Computed values

1. SnAg$_{4}$ (C2/m), +1.2% equibiaxial strain in (100): r2SCAN volume 18.6 Å³/atom
2. SnSrS$_{2}$ (Pmc2$_{1}$): AM05 volume 26.2 Å³/atom
3. Al$_{4}$InN$_{2}$P$_{3}$ (R3m), -1% equibiaxial strain in (0001): PBEsol volume 16.9 Å³/atom
4. A15 Nb$_{3}$Si (Pm$\bar{3}$n), uniaxial strain ε = +1.6% along [001]: PET-OMat-S (machine-learned potential) volume 16.9 Å³/atom; vs measured: unstrained Nb3Si (Pm-3m): volume = 18.79 Å³/atom (diffraction)
5. β-Nb$_{2}$C, uniaxial strain ε = -1% along [11$\bar{2}$0]: r2SCAN volume 14.0 Å³/atom
6. LiO$_{2}$Br (P4$_{2}$/ncm), +1.2% equibiaxial strain in (001): LDA (remark: doubtful: it relaxed to a cell whose proportions differ from the given one's by over 8%) volume 12.4 Å³/atom
7. beta-PbCsBr$_{3}$, uniaxial strain ε = -1% along [100]: r2SCAN volume 40.6 Å³/atom; vs measured: unstrained PbCsBr3 (Pnma): volume = 39.66 Å³/atom (293 K, diffraction)
8. NbTaC$_{2}$ (P2/m), ordered, space group P4/mmm: PBEsol volume 11.0 Å³/atom
9. IrRbAsO$_{6}$ (P312): r2SCAN volume 15.6 Å³/atom
10. Pb$_{2}$LaNaO$_{6}$ (P4/mmm): SevenNet-l3i5 (machine-learned potential) volume 15.5 Å³/atom
11. L12 Pd$_{3}$Ti, uniaxial strain ε = -2.4% along [111]: MACE-MPA-0 (machine-learned potential) volume 15.0 Å³/atom; vs measured: unstrained Pd3Ti (Pm-3m): volume = 13.94 Å³/atom (diffraction)
12. MgGe$_{2}$ (R$\bar{3}$m): r2SCAN-L volume 20.7 Å³/atom
13. HfSrSe$_{3}$ (Amm2): PET-MAD-S 1.6 (machine-learned potential) volume 28.4 Å³/atom
14. zinc-blende GaN (F-43m), -0.8% uniaxial strain along [110]: GFN1-xTB (tight binding) volume 12.9 Å³/atom; vs measured: unstrained GaN (P63mc): volume = 11.52 Å³/atom (diffraction)
15. RbFeCl3 (Pm-3m): r2SCAN (remark: doubtful: the cells may be in different spin or electronic states, so their differences needn't come from the stated change) volume 24.0 Å³/atom
16. GaFeMnW (F$\bar{4}$3m): PBEsol volume 12.2 Å³/atom
17. wurtzite-derived orthorhombic SnZnN$_{2}$ (Pna2$_{1}$): SevenNet-0+D3(BJ) (machine-learned potential) volume 13.7 Å³/atom
18. Fe$_{2}$ZrSb (P6$_{3}$/mmc): AM05 (remark: not the ground state) volume 15.5 Å³/atom
19. Zn$_{2}$Cd$_{3}$Se$_{3}$Te$_{2}$ (R3m), under an applied pressure of 4 GPa: r2SCAN volume 22.0 Å³/atom
20. Sc4P3S (Cmmm): PBEsol volume 17.8 Å³/atom
21. Al$_{2}$Ru (I4/mmm): AM05 volume 13.6 Å³/atom
22. CSe$_{2}$ (Pnma): HSE06+D3 volume 33.5 Å³/atom
23. Ti$_{2}$ZrBa$_{3}$O$_{9}$ (Pmm2), under an applied pressure of 1.5 GPa: PBEsol volume 13.3 Å³/atom
24. cubic TiS2 (Fd-3m): r2SCANh volume 19.7 Å³/atom; vs measured: TiS2 (C2/m): volume = 39.12 Å³/atom (diffraction)